Calculated properties

MnCo₇ (Im3̄m, No. 229) by r2SCAN meta-GGA => volumetric mass density 8.60 g/cm3, energy above the lowest-energy combination of other phases -12 meV/atom, E_coh 4.61 eV atom⁻¹, density of states at the Fermi energy 0.72 per eV per atom
Ra2IrO5 (Pnma), (001) surface by r2SCAN+rVV10 => E_vac − E_VBM 3.19 eV
zinc-blende gallium antimonide by r2SCAN+rVV10 => bulk modulus K 56 GPa; vs expt.: bulk modulus = 57 GPa (zincblende)
hexagonal gallium phosphide by r2SCAN+rVV10 => shear modulus μ 57 GPa, elastic modulus 141 GPa; vs expt.: GaP (F-43m): shear modulus = 56.5 GPa; GaP (zincblende, F-43m): Young's modulus = 142.9 GPa (isotropic polycrystal average)
Zn₂ScSbO₆ (R3, No. 146) by HSE06 hybrid DFT => calculated Eg 4.52 eV
MgMnTi₂O₆ (R3̄, No. 148) by r2SCAN+U => formation energy -3.04 eV atom⁻¹
Th₃Pd₂Ge₄ (C2/m, No. 12) by r2SCAN meta-GGA => shear modulus μ 55 GPa, elastic modulus 144 GPa
Zr₃Cu₃C (211) (Fd3̄m, No. 227) by r2SCAN meta-GGA => E_surf 1.97 J m⁻²
Sr₂BN₂Br (R3̄m, No. 166) by DD-RSH-CAM with spin-orbit coupling => calculated bandgap difference (lowest direct − fundamental, DD-RSH-CAM) 0.49 eV
Heusler Co₂FeSi, double counting: fixed, bands: r2scan, kelvin: 600 by r2SCAN+DMFT at 600 K with a fixed double counting => magnetic-ion share of the DMFT DOS at the gap edge where that share is smaller (0 if gapless or if a wide band sets the gap) 0.00 %, DMFT lasting moment m averaged over the Fe sites 2.47 Bohr magnetons
NaCl (sodium chloride) (P6₃/mmc, No. 194) by r2SCAN meta-GGA => mean atomic volume 26.9 Å^3/atom; vs expt.: NaCl (Fm-3m): volume = 22.43 Å³/atom (diffraction)
ScCo₃B₂ (P6/mmm, No. 191) by r2SCAN meta-GGA => formation energy -0.46 eV atom⁻¹
LiOH (lithium hydroxide) (P4/nmm, No. 129) by the RPA on the volume (on r2SCAN's orbitals) => volume in the random-phase approximation 8.97 Å^3/atom; vs expt.: volume = 9.08 Å³/atom (diffraction)
Bi₂FeGaO₆ (P1, No. 1) by r2SCAN meta-GGA => maximum local magnetic moment 3.65 Bohr magnetons, magnetization 0.00 T, ferromagnetic stabilization energy relative to the lowest competing magnetic order -105 meV per magnetic atom
YFe4Si2 (Pnnm) by r2SCAN+DMFT at 600 K with a fixed double counting => magnetic-ion share of the DMFT DOS at the gap edge where that share is smaller (0 if gapless or if a wide band sets the gap) 0.00 %, DMFT lasting moment m averaged over the Fe sites 1.03 Bohr magnetons
ordered Cd₀.₅Zn₀.₅Te (I4̄2d, No. 122) by r2SCAN meta-GGA => calculated Eg 1.42 eV
layered perovskite strontium orthotitanate by r2SCAN+rVV10 => shear modulus μ 84 GPa, elastic modulus 212 GPa
NiRh₄Si₂ (011̄8) (R3̄m, No. 166) by r2SCAN meta-GGA => vacuum work function 4.81 eV
Zr₅NiSb₃ (P6₃/mcm, No. 193) by r2SCAN meta-GGA => mean atomic volume 20.7 Å^3/atom
Co₈Zn (211) (I4/mmm, No. 139) by r2SCAN meta-GGA => E_surf 2.45 J m⁻²
Ti3Mn2Hg (P4/mmm) by r2SCAN meta-GGA => bulk modulus K 90 GPa
C36 HfZn₂ (0001) (P6₃/mmc, No. 194) by r2SCAN meta-GGA => E_surf 1.76 J m⁻²
dolomite-type SrSn(BO3)2 (R-3) by AFQMC on cohesion (against r2SCAN) => cohesive energy correction ΔE_coh from AFQMC -0.04 eV atom⁻¹
MnAlB (Cmcm, No. 63) by r2SCAN meta-GGA => formation energy -0.30 eV atom⁻¹
LaRhHg (101̄1) (P6̄2m, No. 189) by r2SCAN meta-GGA => vacuum work function 3.07 eV
La₃Ni₄Ga₄ (111) (I4̄3m, No. 217) by r2SCAN meta-GGA => E_surf 1.31 J m⁻²
CaCo₅As₃ (Cmcm, No. 63) by r2SCAN meta-GGA => maximum local magnetic moment 1.31 Bohr magnetons, magnetization 0.00 T, abs(P(EF)) 0.00 %, ferromagnetic stabilization energy relative to the lowest competing magnetic order -17 meV per magnetic atom
W6Fe7 (R-3m) by r2SCAN meta-GGA => maximum local magnetic moment 2.63 Bohr magnetons, magnetization 0.00 T, abs(P(EF)) 0.00 %, ferromagnetic stabilization energy relative to the lowest competing magnetic order -10 meV per magnetic atom
CaSbS₂I (C2/m, No. 12) by r2SCAN+rVV10 => net spin moment 0.00 μB per atom
V₃GaN (Cmcm, No. 63) by r2SCAN meta-GGA (remark: the magnetic order is undecided) => net spin moment 0.00 μB per atom
BaSrDyBiO6 (F-43m) by r2SCAN meta-GGA (remark: 4f moments left out) => net spin moment 0.00 μB per atom
CuSbS (Pnma, No. 62) by r2SCAN+rVV10 => formation energy -0.20 eV atom⁻¹